{"compound": "TaNbCN", "space_group": "P4/mmm", "method": "r2SCAN+rVV10", "DOS near E_F (about ±0.2 eV) [states/eV per atom]": 0.392, "Fermi velocity averaged over the Fermi surface [10⁵ m/s]": 8.543}
{"compound": "ordered Ga₀.₅Al₀.₅As₀.₂₅P₀.₇₅", "space_group": "Fmm2", "system": "uniaxially strained by +1% along [010]", "method": "PBE+D4", "remark": "doubtful: the k-points may have missed a band edge, or a crossing of bands", "calculated E_gap [eV]": 1.46}
{"compound": "ordered Mg₀.₅Zn₀.₅SnO₂", "space_group": "P4/nmm", "method": "PBE+D3(BJ)", "average volume per atom [Å³ per atom]": 14.7}
{"compound": "CaZnO₂", "space_group": "I4₁/amd", "method": "rigid-ion Morse (force field)", "average volume per atom [Å³ per atom]": 11.6}
{"compound": "Zr₄PtZn", "space_group": "C2/m", "method": "MACE-MPA-0 (machine-learned potential)", "average volume per atom [Å³ per atom]": 20.2}
{"compound": "PrY", "space_group": "R3̄m", "method": "GGA-PBE", "remark": "not the ground state", "DOS near E_F (about ±0.2 eV) [states/eV per atom]": 3.506, "Fermi velocity averaged over the Fermi surface [10⁵ m/s]": 1.200, "spin polarization near E_F [%]": 61.20, "maximum site-projected spin moment [μ_B]": 2.140}
{"compound": "LiCrS₂", "space_group": "C2/m", "system": "(001) biaxial strain, ε = -0.8%", "method": "GGA-PBEsol", "a [Å]": 5.773, "b [Å]": 3.414, "unit-cell parameter c [Å]": 5.987, "ρ_calc [g/cm^3]": 3.463, "average nearest-neighbor distance [Å]": 2.411, "smallest first-neighbour distance of sulfur [Å]": 2.371, "measured": "unstrained LiCrS2 (ordered NiAs type, P-3m1): density 3.26 g/cm³ (X-ray density, X-ray diffraction)"}
{"compound": "HfTaTe₄", "system": "sheet, +1% in-plane biaxial strain", "method": "GGA-PBE", "electron work function [eV]": 4.48}
{"compound": "Al₂NP", "space_group": "R3m", "system": "(0001) biaxial strain, ε = -2%", "method": "PET-OMat-S+D3(BJ) (machine-learned potential)", "average volume per atom [Å³ per atom]": 14.4}
{"compound": "Cu₂MgSiS₄", "space_group": "P3̄m1", "method": "GGA-PBE", "ρ_calc [g/cm^3]": 3.307, "average nearest-neighbor distance [Å]": 2.208, "a [Å]": 3.582, "unit-cell parameter c [Å]": 13.90, "mean first-shell distance at the S site [Å]": 2.302, "measured": "Cu2MgSiS4 (orthorhombic, Pmn21): density 3.392 g/cm³ (from X-ray cell)"}
{"compound": "YInGa4Al2N8", "space_group": "Pm", "system": "+2.4% uniaxial strain along [100], other dimensions held", "method": "PBE0@PBE", "calculated lowest direct band-gap energy E_dir [eV]": 3.156}
{"compound": "SbFeCTe", "space_group": "Pmn2₁", "system": "lattice parameters set to RuFeCTe values", "method": "revPBE", "magnetic moment per atom [μB/atom]": 0.00}
{"compound": "HfWN₂", "space_group": "P4/mmm", "method": "GGA-PBE", "average volume per atom [Å³ per atom]": 10.9}
{"compound": "SbB₂N₃", "space_group": "P6₃/mcm", "method": "DFT-LDA", "calculated lowest direct band-gap energy E_dir [eV]": 0.463}
{"compound": "In5Bi3", "space_group": "I4/mcm", "system": "-0.75% uniaxial strain along [110]", "method": "GGA-PBE", "a [Å]": 8.401, "unit-cell parameter c [Å]": 13.40, "ρ_calc [g/cm^3]": 8.438, "average nearest-neighbor distance [Å]": 3.267, "smallest first-neighbour distance of indium [Å]": 3.197, "longest center-to-vertex distance in the In coordination polyhedron [Å]": 3.923, "measured": "unstrained In5Bi3 (tetragonal, I4/mcm): a = 8.544, c = 12.68 Å"}
{"compound": "Pb₂HfNbO₆", "space_group": "Fm3̄m", "method": "MACE-MPA-0 (machine-learned potential)", "longitudinal wave velocity of the polycrystalline aggregate [km s⁻¹]": 5.048, "transverse wave speed c_T in a polycrystalline solid [km s⁻¹]": 2.414, "Debye temperature derived from elastic moduli [K]": 334.4}
{"compound": "ordered TlCl₀.₅I₀.₅", "space_group": "R3̄m", "method": "MACE-MPA-0 (machine-learned potential)", "remark": "without LO-TO splitting", "highest phonon wavenumber at q = 0 (without LO–TO splitting) [cm⁻¹]": 108}
{"compound": "KFe₂BiAs", "space_group": "I4mm", "method": "MACE-MPA-0 (machine-learned potential)", "second-order elastic constant C11 [GPa]": 38.19, "second-order elastic constant C12 [GPa]": 40.66, "second-order elastic constant C13 [GPa]": 20.26, "second-order elastic constant C33 [GPa]": 43.10, "second-order elastic constant C44 [GPa]": 14.83}
{"compound": "CaPbTe₂", "space_group": "P4/mmm", "method": "PET-OMAD-S (machine-learned potential)", "second-order elastic constant C44 [GPa]": 11.93, "VRH Poisson's ratio": 0.274, "longitudinal wave velocity of the polycrystalline aggregate [km s⁻¹]": 3.299, "transverse wave speed c_T in a polycrystalline solid [km s⁻¹]": 1.841, "Debye temperature derived from elastic moduli [K]": 191.2}
{"compound": "ordered Sn₀.₄₃₇₅Ge₀.₁₈₇₅Si₀.₃₇₅", "space_group": "Pm", "system": "(010) biaxial strain, ε = +1.5%", "method": "PET-MAD-S 1.6 (machine-learned potential)", "strain energy E_s [meV/atom]": 4.025, "mean biaxial stress (tension positive) [GPa]": 1.590}
{"compound": "MnNbCl₆", "space_group": "P3̄1m", "method": "DFT-LDA", "remark": "doubtful: it includes the strain energy of another functional's geometry", "heat of formation [eV/atom]": -1.29}
{"compound": "MoSeTe", "system": "sheet, +1.5% in-plane uniaxial strain perpendicular to the shortest lattice vector", "method": "rSCAN", "remark": "doubtful", "CBM depth below vacuum [eV]": 4.54}
{"compound": "HfPbSe2Te2", "system": "sheet, on the lattice of HfSnSe2Te2", "method": "DFT-LDA", "DOS near E_F (about ±0.2 eV) [states/eV per atom]": 0.401}
{"compound": "PdNiAg₂", "space_group": "Pmmm", "system": "(010) biaxial strain, ε = -0.8%", "method": "GGA-PBEsol", "remark": "doubtful", "DOS near E_F (about ±0.2 eV) [states/eV per atom]": 0.948, "spin polarization near E_F [%]": -53.88}
{"compound": "ordered Cs₀.₅Rb₀.₅PbI₃", "space_group": "P4/mmm", "system": "at 3 GPa", "method": "GGA-PBEsol", "dilatation ΔV/V [%]": -12.00}
{"compound": "NaSi₂N₃", "space_group": "Cmc2₁", "system": "ε = -2.4% along [010], all other strain components zero", "method": "GGA-PBEsol", "static relative permittivity": 8.2}
{"compound": "CoFe", "space_group": "Cmmm", "method": "GGA-PBEsol", "DOS near E_F (about ±0.2 eV) [states/eV per atom]": 0.907, "Fermi velocity averaged over the Fermi surface [10⁵ m/s]": 3.456, "spin polarization near E_F [%]": -64.21, "G_H [GPa]": 97.08, "Hill-averaged Young's modulus [GPa]": 253.8, "maximum site-projected spin moment [μ_B]": 2.520, "measured": "CoFe (CuZn type, Pm-3m): ordered moment 3 μB (for Fe, ordered state)"}
{"compound": "TiSnSi₂O₈", "space_group": "C2", "system": "lattice parameters set to SnSi₂GeO₈ values", "method": "PBE0", "calculated E_gap [eV]": 6.17}
{"compound": "WSiC₂", "space_group": "P3m1", "system": "under +4.5% shear between [112̄0] and [11̄00]", "method": "LAK", "DOS near E_F (about ±0.2 eV) [states/eV per atom]": 0.362}
{"compound": "ordered Sn₀.₅Ge₀.₅N", "space_group": "I4̄2d", "method": "r²SCAN", "average volume per atom [Å³ per atom]": 14.5}
{"compound": "CdZn3Se4", "space_group": "Pmm2", "system": "+2.4% biaxial strain in the (100) plane", "method": "GGA-PBE", "calculated lowest direct band-gap energy E_dir [eV]": 0.629, "measured": "CdZn3Se4 (alloy, F-43m): band gap 2.46 eV (film, 15 K, photoluminescence)"}
{"compound": "zircon ThGeO₄", "system": "uniaxially strained by -3% along [100]", "method": "r²SCAN", "strain energy E_s [meV/atom]": 10.96, "σ (uniaxial, tension positive) [GPa]": -8.302}